r2SCAN gives an ultrathin sheet of TiSTe (remark: doubtful) a density of states within about 0.2 eV of the Fermi energy of 0.281 states/eV per atom.
PBEsol gives orthorhombic Pb2CaFeO4 [Pmmm] a density of states within about 0.2 eV of the Fermi energy of 0.267 states/eV per atom, a spin polarisation in the vicinity of the Fermi level of -53.83 % and a largest atomic spin magnetic moment of 2.919 μB.
PBEsol gives SrCdO2 [P4/mmm] (on the lattice of SrFeO2) a density of states within about 0.2 eV of the Fermi energy of 0.160 states/eV per atom, an average Fermi velocity of 6.889 10⁵ m/s, a Hill shear modulus of 76.99 GPa, a VRH Young's modulus of 207.0 GPa, an elastic tensor component C11 of 670.7 GPa and an elastic tensor component C12 of 250.9 GPa.
PBEsol predicts that rhombohedral TiCuAl2 [R3m] has a density of states within about 0.2 eV of the Fermi energy of 0.598 states/eV per atom and an average Fermi velocity of 3.126 10⁵ m/s.
PW91 gives tetragonal TaSiC2 [P-4m2] a density of states within about 0.2 eV of the Fermi energy of 0.532 states/eV per atom and an average Fermi velocity of 4.002 10⁵ m/s.
r2SCAN predicts that SnPtTe4 [P2/m] has a density of states within about 0.2 eV of the Fermi energy of 0.357 states/eV per atom.
PBE+D3 predicts that rhombohedral Ag2BiPO6 [R3] (remark: doubtful: the average over energy may be far from the value at the Fermi level itself, and can even change the other way) has a density of states within about 0.2 eV of the Fermi energy of 0.158 states/eV per atom.
PBE gives a sheet of NbMoSe2Te2 (+1.5% biaxial strain in its plane) a density of states within about 0.2 eV of the Fermi energy of 0.532 states/eV per atom, an energy relative to the unstrained structure of 4.593 meV atom⁻¹ and an average in-plane stress σ2D (+ tensile, − compressive) of 1.196 N/m.
vdW-DF-cx predicts that an ultrathin sheet of VSnSe4 has a density of states within about 0.2 eV of the Fermi energy of 0.467 states/eV per atom.
PBE predicts that hexagonal ordered Ta0.5Nb0.5N [P-6m2] (+2% (0001) biaxial strain, out-of-plane dimension fixed) has a density of states within about 0.2 eV of the Fermi energy of 0.211 states/eV per atom, an average Fermi velocity of 4.365 10⁵ m/s, an energy relative to the unstrained structure of 20.27 meV atom⁻¹ and an avg. in-plane stress (+ = tension) of 15.00 GPa.
LDA predicts that orthorhombic ordered HgS0.8Se0.2 [Immm] (remark: doubtful) has a density of states within about 0.2 eV of the Fermi energy of 0.405 states/eV per atom.
PBEsol predicts that hexagonal WReSe2Te2 [P-6m2] has a density of states within about 0.2 eV of the Fermi energy of 0.468 states/eV per atom and a largest atomic spin magnetic moment of 0.000 μB.
PBE gives MoReS6 [P4/m] a density of states within about 0.2 eV of the Fermi energy of 0.360 states/eV per atom.
LDA predicts that InGaNSb [P3m1] (-1% biaxial strain in the (0001) plane) has a density of states within about 0.2 eV of the Fermi energy of 0.215 states/eV per atom and an avg. in-plane stress (+ = tension) of -1.464 GPa.
PBEsol gives orthorhombic TaW2 [Fmmm] (under uniaxial strain of -1.2% in the [001] direction) a density of states within about 0.2 eV of the Fermi energy of 0.444 states/eV per atom, an average Fermi velocity of 7.822 10⁵ m/s, an energy relative to the unstrained structure of 2.140 meV atom⁻¹ and a uniaxial stress σ (positive in tension) of -3.628 GPa.
PBEsol predicts that monoclinic PdPtCo2O4 [C2/m] (+3% (100) biaxial strain, out-of-plane dimension fixed) has a density of states within about 0.2 eV of the Fermi energy of 0.217 states/eV per atom and an avg. in-plane stress (+ = tension) of 13.05 GPa.
PBE gives tetragonal perovskite SrRuO3 [I4/mcm] ((001) in-plane biaxial strain of +1.2%) a density of states within about 0.2 eV of the Fermi energy of 0.463 states/eV per atom, a spin polarisation in the vicinity of the Fermi level of -34.52 %, a largest atomic spin magnetic moment of 1.304 μB, an energy relative to the unstrained structure of 2.834 meV atom⁻¹ and an avg. in-plane stress (+ = tension) of 3.183 GPa. In experiments on unstrained SrRuO3 (Pnma), the ordered moment is 1.4 μB (for Ru, neutron powder diffraction).
PBEsol predicts that tetragonal Sr2Fe2OS2F2 [I4/mmm] has a density of states within about 0.2 eV of the Fermi energy of 0.521 states/eV per atom, a spin polarisation in the vicinity of the Fermi level of -28.23 % and a largest atomic spin magnetic moment of 2.913 μB. As measured, it has an ordered moment of 3.3 μB (for Fe, 12 K, neutron powder diffraction).
PBEsol predicts that delta-WN [P-6m2] (+2% biaxial strain in the (0001) plane, other dimensions held) has a density of states within about 0.2 eV of the Fermi energy of 0.512 states/eV per atom, an average Fermi velocity of 7.024 10⁵ m/s, an energy relative to the unstrained structure of 21.31 meV atom⁻¹ and an avg. in-plane stress (+ = tension) of 16.22 GPa.
PBEsol predicts that In2P3 [C2/m] (on the lattice of Au2P3) has a density of states within about 0.2 eV of the Fermi energy of 0.387 states/eV per atom.
r2SCAN predicts that Ti3Nb2Cu5 [P3m1] has a density of states within about 0.2 eV of the Fermi energy of 0.927 states/eV per atom.
SCAN gives tetragonal BiIn [P4/mmm] a density of states within about 0.2 eV of the Fermi energy of 0.494 states/eV per atom.
RPBE predicts that monoclinic TaPtS4 [P2/m] has a density of states within about 0.2 eV of the Fermi energy of 0.560 states/eV per atom.
LDA gives trigonal CeOTe [P3m1] ((11-20) in-plane biaxial strain of -1.6%) (remark: doubtful) a density of states within about 0.2 eV of the Fermi energy of 0.743 states/eV per atom and a spin polarisation in the vicinity of the Fermi level of 16.70 %.
WC predicts that rock-salt TiC [Fm-3m] has a density of states within about 0.2 eV of the Fermi energy of 0.148 states/eV per atom.
WC predicts that tetragonal LuPd2 [I4/mmm] (keeping the LuAg2 lattice) has a density of states within about 0.2 eV of the Fermi energy of 0.603 states/eV per atom.
PBE gives monoclinic Na3Bi2 [C2/c] (+2.4% uniaxial deformation along [100], cell otherwise fixed) (remark: doubtful) a density of states within about 0.2 eV of the Fermi energy of 0.309 states/eV per atom.
PBE predicts that Hf2Au3Ga3 [Amm2] (-2.4% uniaxial strain along [001]) has a density of states within about 0.2 eV of the Fermi energy of 0.491 states/eV per atom.
revPBE predicts that hexagonal SnCdTe2 [P-6m2] (under 6 GPa pressure) has a density of states within about 0.2 eV of the Fermi energy of 0.444 states/eV per atom.
LDA gives rhombohedral CdCuO2 [R3m] a density of states within about 0.2 eV of the Fermi energy of 0.830 states/eV per atom, an average Fermi velocity of 1.878 10⁵ m/s and a largest atomic spin magnetic moment of 0.000 μB.
PBE+D4 gives Cu2NI [C2] a density of states within about 0.2 eV of the Fermi energy of 0.728 states/eV per atom and an average Fermi velocity of 3.231 10⁵ m/s.
PBE gives hexagonal ordered CuBr1.5I0.5 [P-6m2] a density of states within about 0.2 eV of the Fermi energy of 0.888 states/eV per atom.